Q: What does DFT-PBE give for MnFePt2 (I-4m2) (-1.5% strain along [001], no Poisson relaxation)?
A: The density of states within about 0.2 eV of the Fermi level is 0.714 states/eV per atom, the mean Fermi velocity is 3.148 10⁵ m/s, the spin polarisation near the Fermi level is 54.94 %, the largest spin moment on one atom is 3.474 μB, the energy relative to the unstrained cell is 2.712 meV/atom and the uniaxial stress, positive in tension is -3.856 GPa.

Q: What does DFT-PBEsol give for Na4HgAs2 (R-3m)?
A: The bulk modulus is 22 GPa.

Task: estimate the r²SCAN+rVV10 result for Ba3ZrTi2O9 (Pmm2) (remark: doubtful).
Answer: hole mass (harmonic mean over directions) 1.344 m_e

Task: estimate the r²SCAN+rVV10 result for SbBN2 (P-3m1).
Answer: mean electron mass 0.53 electron masses

Task: estimate the DFT (LDA) result for a 2D sheet of molybdenum disulphide (uniaxial strain ε_yy = -0.8%, y in-plane and ⊥ shortest lattice vector).
Answer: energy relative to the unstrained cell 0.956 meV/atom and uniaxial stress, positive in tension -1.253 N/m

Task: estimate the HSE06@PBE result for InAl3Sb4 (Pmm2).
Answer: calculated smallest direct gap 1.392 eV

Q: What does rev-vdW-DF2 give for Si4C3Ge (P3m1) (under 1.5 GPa)?
A: The lattice constant a is 3.034 Å, the lattice constant c is 13.17 Å, the density is 3.495 g/cm³, the mean distance to the nearest neighbour is 1.950 Å, the shortest distance from Si to its first shell of neighbours is 1.867 Å and the longest distance from Si to its first shell of neighbours is 1.897 Å.

Task: estimate the MACE-MPA-0 (machine-learned potential) result for RhTi5Al6 (P4/mmm).
Answer: bulk modulus 130 GPa

Task: estimate the DFT (LDA) result for γ-MoC (P-6m2).
Answer: volume 10.0 Å³ per atom

Q: What does PET-OMat-S (machine-learned potential) give for PtMg2 (Fm-3m)?
A: The energy of formation is -0.63 eV per atom.
When PtMg2 (I4/mcm) is measured, the formation enthalpy is -195.6 kJ/mol (powder, 298 K, solution calorimetry in tin).

Q: What does DFT-PBEsol give for BeCd3Zn2S6 (P3m1)?
A: The elastic constant C13 is 48.47 GPa, the elastic constant C33 is 141.6 GPa, the elastic constant C44 is 20.04 GPa, the Poisson's ratio (Hill average) is 0.347, the longitudinal speed of sound in a polycrystal is 4.764 km/s and the transverse speed of sound in a polycrystal is 2.307 km/s.

Task: estimate the DFT-PBEsol result for CdZn2Te3 (P63mc).
Answer: shear modulus (Hill average) 19.22 GPa, Young's modulus (Hill average) 50.61 GPa, elastic constant C11 71.73 GPa, elastic constant C12 34.47 GPa and elastic constant C13 27.88 GPa

Task: estimate the DFT-PBE result for NaTmO2 (I41/amd) ((001) plane strained biaxially by -3%).
Answer: volume 13.2 Å³ per atom

Q: What does MACE-MPA-0 (machine-learned potential) give for ScCrGa2 (P4/mmm) (remark: not the ground state)?
A: The lowest optical phonon at the zone centre (negative if imaginary) is 115.3 cm⁻¹.

Task: estimate the DFT (LDA) result for MoP2 (C2/m) (-1% uniaxial strain along [010]).
Answer: calculated band gap 0.00 eV
As measured, unstrained MoP2 (orthorhombic Cmc21) has a band gap of 0 eV (metallic, no gap).

Task: estimate the DFT-r2SCAN result for Al3P2As (P3m1).
Answer: elastic constant C13 42.52 GPa, elastic constant C33 171.1 GPa, elastic constant C44 43.53 GPa, Poisson's ratio (Hill average) 0.258, Vickers hardness (empirical estimate) 7.454 GPa and longitudinal speed of sound in a polycrystal 7.308 km/s